First-principles data

[GGA-PBEsol] Au2AgAl (Immm): DOS within ~0.2 eV of EF = 0.281 states/eV per atom, average vF = 10.50 10⁵ m/s, G_Hill = 27.30 GPa, Hill-averaged Young's modulus = 76.91 GPa, orientationally averaged unscreened plasma frequency = 7.677 eV, ρ × λ (directional average) = 9.767 10⁻¹⁶ Ω m²
[r²SCAN] Ge2C3 (C2/m, monoclinic) (remark: doubtful: two programs disagree under PBEsol): calculated bandgap energy = 0.8 eV
[rVV10] Ti2SSe3 (Pm), -1.5% uniaxial strain along [100]: DOS within ~0.2 eV of EF = 0.283 states/eV per atom, energy difference ΔE with respect to the unstrained lattice = 0.626 meV atom⁻¹, uniaxial stress σ (positive in tension) = -0.673 GPa
[GGA-PBEsol] IrKSe2 (R3m, rhombohedral): harmonic mean of the directional hole effective masses = 0.921 m₀, G_Hill = 32.13 GPa, Hill-averaged Young's modulus = 82.21 GPa, C11 = 136.1 GPa, C12 = 49.85 GPa
[GGA-PBEsol] Sr2Co3O5 (Immm) (remark: doubtful): c-axis length = 17.85 Å
[rMS-RPBEl] hexagonal diamond elemental silicon (P63/mmc, hexagonal), -0.75% biaxial strain parallel to (0001): cell volume per atom = 20 A^3/atom; vs experiment: unstrained Si (Fd-3m): volume 20.02 Å³/atom (298 K, diffraction)
[r²SCAN] zinc monoxide (F-43m, cubic): unit-cell parameter a = 4.563 Å, crystal density = 5.690 g/cc, ⟨dNN⟩ = 1.976 Å, mean separation ⟨d⟩ between zinc and its 4 closest neighbors = 1.976 Å; vs experiment: a = 4.463 Å (zinc blende); ZnO (zincite, P63mc): density 5.7 g/cm³
[MACE-MPA-0 (machine-learned potential)] cobalt monosilicide (Immm, orthorhombic): lowest zone-center optical phonon frequency (negative if imaginary) = 109.0 1/cm
[DFT-LDA] SnMg4Sb (P4/mmm, tetragonal) (remark: doubtful): DOS within ~0.2 eV of EF = 0.370 states/eV per atom
[GGA-PBEsol] YAgSSe (R-3m): harmonic mean of the directional hole effective masses = 0.908 m₀, G_Hill = 19.19 GPa, Hill-averaged Young's modulus = 52.78 GPa, energy difference ΔE with respect to the P21 phase = 36.67 meV atom⁻¹, VRH Poisson's ratio = 0.376
[HSE06+BSE] fluorite thorium oxide, under uniaxial strain of -2.25% in the [111] direction, other dimensions fixed (remark: doubtful): Eb^exc of the direct-exciton ground state = 0.501 eV, refractive index at 589 nm including excitonic effects = 2.189; vs experiment: unstrained ThO2 (Fm-3m): refractive index 2.17 (at 589 nm)
[GGA-PBEsol] NbTiZrN3 (P3m1, trigonal): K0 = 296 GPa